First-principles data

r2SCAN predicts that geversite (PtSb₂) has a unit-cell edge length a of 6.503 Å, a mass density of 10.59 g/cm3 and a mean distance to the closest neighbouring atom of 2.697 Å. Experiment gives it a = 6.44 Å and a density of 10.964 g/cm³ (300 K). PBEsol gives K4CuCrS4 (I222) (+2% biaxial strain in the (001) plane) a unit-cell edge length a of 6.115 Å, a b-axis length of 6.706 Å, a length of lattice vector c of 12.41 Å, a mass density of 2.611 g/cm3, a mean distance to the closest neighbouring atom of 2.639 Å and a shortest S–X distance (X in the first shell) of 2.288 Å. PBE gives NiAs-type CrSb (P6₃/mmc, hexagonal) (AFM, alternating (0001) planes) a unit-cell edge length a of 4.169 Å, a length of lattice vector c of 5.358 Å, a mass density of 7.156 g/cm3 and a mean distance to the closest neighbouring atom of 2.717 Å. In experiments on CrSb (P63/mmc), a = 4.127, c = 5.481 Å (powder X-ray diffraction) and the density is 7.11 g/cm³. PBE predicts that Ir₆Pt (R3̄m, rhombohedral) (+1% uniaxial deformation along [0001]) has a unit-cell edge length a of 2.739 Å, a length of lattice vector c of 47.56 Å, a mass density of 21.74 g/cm3, a mean distance to the closest neighbouring atom of 2.728 Å, a shortest Pt–X distance (X in the first shell) of 2.739 Å and a longest Pt–neighbour distance in the first coordination sphere of 2.823 Å. r2SCAN predicts that Mg₂Zn₃O₅ (Imm2, orthorhombic) (+3% (010) biaxial strain) has a unit-cell edge length a of 3.325 Å, a b-axis length of 15.70 Å, a length of lattice vector c of 4.694 Å, a mass density of 4.400 g/cm3, a mean distance to the closest neighbouring atom of 1.988 Å and a shortest Mg–X distance (X in the first shell) of 1.985 Å. r2SCAN+D3(BJ) predicts that Zn₃In₂S₆ (P3m1, trigonal) (+1.5% uniaxial deformation along [11̄00]) has a unit-cell edge length a of 3.895 Å, a length of lattice vector c of 18.05 Å, a mass density of 4.373 g/cm3, a mean distance to the closest neighbouring atom of 2.368 Å, a shortest In–X distance (X in the first shell) of 2.441 Å and a longest In–neighbour distance in the first coordination sphere of 2.689 Å. In the lab, unstrained Zn3In2S6 (P3m1) shows a = 3.87, c = 18.9 Å (X-ray diffraction). In the lab, unstrained Zn3In2S6 (hexagonal) shows a density of 4.31 g/cm³ (calculated from lattice parameters). PBEsol predicts that Ti2HfCN2 (Imm2) has a unit-cell edge length a of 3.080 Å, a b-axis length of 4.332 Å, a length of lattice vector c of 9.252 Å, a mass density of 8.453 g/cm3, a mean distance to the closest neighbouring atom of 2.135 Å and a shortest Ti–X distance (X in the first shell) of 2.111 Å. PBEsol gives B2 HfCo (Pm3̄m, cubic) (remark: not the ground state) a unit-cell edge length a of 3.108 Å, a mass density of 13.13 g/cm3 and a mean distance to the closest neighbouring atom of 2.692 Å. Experiment gives it a = 3.165 Å (primitive cubic, powder, mechanically alloyed).